Simulation summary

crystal & symmetry & system & functional & remark & atomic volume [Å^3/atom] & expt. \\
\hline
trigonal Ga$_5$InN$_6$ & P3m1, trigonal & - & r2SCAN meta-GGA & - & 12.1 & - \\
orthorhombic Ba$_3$HfO$_9$SnZr & Amm2, orthorhombic & - & MACE-MPA-0 (machine-learned potential) & - & 15.0 & - \\
rhombohedral PbSiSn$_2$ & R3m, rhombohedral & +2% uniaxial strain along [0001] & MACE-MPA-0 (machine-learned potential) & - & 33.0 & - \\
tetragonal HfO$_2$ & P4$_2$/nmc, tetragonal & - & r2SCAN meta-GGA & - & 11.1 & HfO2 (P21/c): volume 11.53 Å³/atom (diffraction) \\
Ga & Cmce & - & GGA-PBE & doubtful: the k-mesh, or the interpolation on it, may be too coarse & 20.4 & volume 19.47 Å³/atom (diffraction) \\
monoclinic AsGa$_4$P$_2$Sb & Cm, monoclinic & - & DFT-LDA & - & 22.2 & - \\
monoclinic Co$_6$NiRu & Pm, monoclinic & -0.75% uniaxial strain along [001] & GGA-PBEsol & - & 10.8 & - \\
cubic SeTe$_3$Zn$_4$ & Pm-3m, cubic & - & SevenNet-0 (machine-learned potential) & - & 22.8 & - \\
WMo3N4 & P63mc & at 2.5 GPa & GGA-PBEsol & - & 9.8 & - \\
NbZr2TiSi4 & Pm & - & GGA-PBE & - & 16.5 & - \\
tetragonal BiKO$_6$Ti$_2$ & P4/mmm, tetragonal & at 5 GPa & r2SCAN meta-GGA & - & 11.6 & - \\
Sn2SSe3 & P3m1 & - & r2SCAN+D3(BJ) & - & 24.4 & - \\
orthorhombic Ba$_2$O$_6$ScTa & Pmm2, orthorhombic & - & MACE-MPA-0 (machine-learned potential) & - & 14.5 & - \\
rhombohedral MoN$_2$Zr & R-3m, rhombohedral & - & GGA-PBE & - & 11.1 & - \\
FeSi-type GeRu & - & - & CHGNet 0.3.0 (machine-learned potential) & - & 14.5 & - \\
tetragonal La$_4$Ni$_3$O$_{10}$ & I4/mmm, tetragonal & -1.6% biaxial strain in the (001) plane & PET-OMat-S (machine-learned potential) & - & 12.1 & unstrained La4Ni3O10 (Cmce): volume 12.16 Å³/atom (diffraction) \\